DFT results

- HfTi2In2C2 [R-3m]: r2SCAN cell volume per atom 15.7 Å³ per atom
- AcRh2Ge [Cmcm], no spin: r2SCAN cell volume per atom 21.2 Å³ per atom
- Hf2Si2AsTe [Pmna]: r2SCAN cell volume per atom 19.1 Å³ per atom
- MgHfPd2Zn [C2/m]: r2SCAN cell volume per atom 16.6 Å³ per atom
- AuI [P3221]: HSE06+D3 cell volume per atom 30.9 Å³ per atom; vs expt.: AuI (P42/ncm): volume 32.48 Å³/atom (diffraction)
- Cu2CdGeTeSe3 [Cm]: r2SCAN+rVV10 cell volume per atom 24.1 Å³ per atom
- Cs3RbRa4Bi4Te4O24 [P-42m]: r2SCAN cell volume per atom 16.0 Å³ per atom
- Cu3Ti2TaO8 [C2/m]: r2SCAN cell volume per atom 12.7 Å³ per atom
- CeHfO4 [Fd-3m]: r2SCAN cell volume per atom 12.1 Å³ per atom
- Th4Ge3Bi [I4/mmm]: r2SCAN+rVV10 cell volume per atom 29.5 Å³ per atom
- SrLa2Y9Zn2S10 [P4/nmm]: r2SCAN cell volume per atom 23.0 Å³ per atom
- CsCuHfS3 [Cmcm]: r2SCAN+rVV10 cell volume per atom 23.2 Å³ per atom